Mg6SeTe5 in Cmmm, #65, (001) in-plane biaxial strain of +2.4%, no out-of-plane cell relaxation | r²SCAN | computed smallest direct gap 0.999 eV
ordered Ge0.5Si2.5N4 in Pm, #6, biaxially strained by -1.6% in the (010) plane | HSE06@PBE | computed smallest direct gap 5.794 eV
ScInAl2O6 in P-3m1, at 3 GPa | TPSS | computed smallest direct gap 3.354 eV
AlGaInN3 in P3m1, #156, +3.6% strain along [0001], no Poisson relaxation | HSE06@PBE | computed smallest direct gap 1.256 eV
Ruddlesden-Popper Sr2TiO4 in I4/mmm, +2% biaxial strain in the (110) plane | LAK | computed smallest direct gap 2.716 eV
Pb3Zn2S3Se2 in Cm | HSE06@PBE | computed smallest direct gap 1.938 eV
Ag4Na4SeSTe2 in I4mm, #107 | HSE06@PBE | computed smallest direct gap 0.939 eV
rocksalt potassium bromide in Fm-3m, #225 | r2SCAN+D4 | computed smallest direct gap 5.105 eV; vs experiment: optical gap = 6.7 eV (lowest absorption peak)